Computed values

SevenNet-l3i5+D3(BJ) (machine-learned potential) predicts that HfPbBi2O6 (R-3) (under 3 GPa) has a volume per atom of 16 Å³/atom.
When BiFeO3 (R3c) is measured, the volume is 12.36 Å³/atom (296 K, diffraction). revPBE gives rhombohedral bismuth iron oxide (R3c) (remark: not the ground state; doubtful) a volume per atom of 13 Å³/atom.
GFN1-xTB (tight binding) gives SnSiGe2 (P3m1) (+2.4% uniaxial strain along [1-100]) a volume per atom of 26 Å³/atom.
In experiments on Cr2Zr (P63/mmc), the volume is 15.54 Å³/atom (diffraction). DFT-PBEsol gives C14 Cr2Zr a volume per atom of 15 Å³/atom.
Experiment gives SiO2 (P3221) at ambient pressure a volume of 12.56 Å³/atom (diffraction). MACE-MPA-0 (machine-learned potential) gives SiO2 (P6322) (at 6 GPa) a volume per atom of 14 Å³/atom.
DFT (r2SCAN) predicts that B32 lithium aluminide has a volume per atom of 16 Å³/atom.
DFT-PBEsol predicts that In7Sb5As2 (R3m) has a volume per atom of 33 Å³/atom.
CHGNet 0.3.0 (machine-learned potential) gives TiHgNSb (P3m1) a volume per atom of 24 Å³/atom.